First-principles data

With DFT (PBE), we obtain for an oxygen substitutional on carbon in NaCl-type HfC (1 in 16) a substitution energy of -4.13 eV. Calculations on the (11-20) face of rubidium lithium oxide (RbLiO) in P63/mmc, No. 194 (6.8 Å film) with PBE+D3(BJ) yield an electron affinity of 1.03 eV. With revPBE, we obtain for the (100) face of iridium nickel germanide (IrNiGe2) in Pmn21, No. 31 (7.3 Å film) a density of states within about 0.2 eV of the Fermi level of 0.596 states/eV per atom. With r²SCAN+rVV10, we obtain for an iron substitutional on titanium (site 2 of 2) in ordered Ba0.5Sr0.5TiO3 in R3m, No. 160 (1 in 8) a net spin moment of the cell of 4 μB and a largest spin moment on one atom of 3.293 μB. Calculations on baddeleyite (ZrO2) with HSE06@PBE yield a calculated band gap of 5.58 eV. When it is measured, the band gap is 5.5 eV. Calculations on a free-standing 2D crystal of ordered Mg0.5Zn0.5Br2 with HSE03 yield an electron affinity of 3.12 eV. With PBE+D3, we obtain for Ga2NAs in R3m a volume of 17.2 Å³/atom. Calculations on the Ag (001) surface (12.0 Å film) with EAM (force field) yield a surface energy of 0.98 J/m2. Measurements on Ag (Fm-3m) find a mean surface energy of 1.13 J/m² (solid-vapor interface). With SevenNet-0 (machine-learned potential), we obtain for ordered Zr0.6Ti0.4N in C2/m, No. 12 a bulk modulus of 285 GPa. Calculations on the (100) face of VO2(R) (11.5 Å film) with PET-OMat-S (machine-learned potential) yield a surface energy of 1.03 J/m2. Calculations on the (11-20) face of indium nitride (InN) (7.0 Å film) with DFT-LDA yield an electron affinity of 5.11 eV. Experimentally, InN (P63mc) has an electron affinity of 5.8 eV (approximate value). With DFT-LDA, we obtain for a (111) film of NiSi2 (about 9 Å thick, with Mo for the outermost Si) a density of states within about 0.2 eV of the Fermi level of 1.105 states/eV per atom, a spin polarisation near the Fermi level of 14.36 % and a largest spin moment on one atom of 0.908 μB. With DFT (PBE), we obtain for AgCs5SeS2 in Cm, No. 8 a formation energy of -0.84 eV/atom. With DFT (r2SCAN), we obtain for a nitrogen substitutional on carbon (next to 4 Si) in ordered Ge0.5SiSn0.5C in P3m1, No. 156 (1 in 8) a substitution energy of -1.17 eV. Calculations on the ordered In0.2Al0.8P0.6As0.4 (010) surface in Cm, No. 8 (8.0 Å film) with hybrid DFT (HSE06) yield an electron affinity of 3.91 eV. With DFT (PBEsol), we obtain for Co3RuSi8 in Pm-3m a formation energy of -0.50 eV/atom. With DFT (PBEsol), we obtain for a neutral vacant oxygen site (next to 5 Mg and 1 Zn) in ordered Mg0.8Zn0.2O in C2/m, No. 12 (30-atom cell, from the pure elements) a formation energy of 6.11 eV. Calculations on the ordered In0.2Ga0.4Al0.4As (010) surface in Imm2, No. 44 (8.1 Å film) with DFT-LDA yield an ionization potential of 5.24 eV. With DFT (PBEsol), we obtain for the ordered GaAs0.5P0.5 (010) surface in Cm, No. 8 (5.9 Å film) an ionization potential of 5.49 eV. Calculations on the (11-20) surface of CdZnSe2 in R3m (4.1 Å film) with revPBE yield a calculated smallest direct gap of 2.472 eV. When bulk CdZnSe2 (alloy, F-43m) is measured, the band gap is 2.1 eV (experimental value quoted from Adachi's 2009 compilation). Calculations on GaBO2S in Ima2 with DFT (PBEsol) yield a volume of 13.3 Å³/atom. Calculations on the (010) face of scandium aluminum indium nitride (Sc4AlInN6) in C2/m, No. 12 (14.1 Å film) with DFT (PBE) (remark: doubtful: it includes the strain energy of another functional's geometry) yield a surface energy of 2.52 J/m2. Calculations on the ordered Si0.5Ge0.25Sn0.25 (11-20) surface in P3m1, No. 156 (8.1 Å film, hydrogen-capped) with DFT (r2SCAN) yield an ionization potential of 4.89 eV. With DFT (PBEsol), we obtain for an antimony substitutional on silicon in tr3-CaSi2 (under -1.2% of biaxial strain in the (0001) plane, 6.25% Sb) a density of states within about 0.4 eV of the Fermi level of 0.288 states/eV per atom.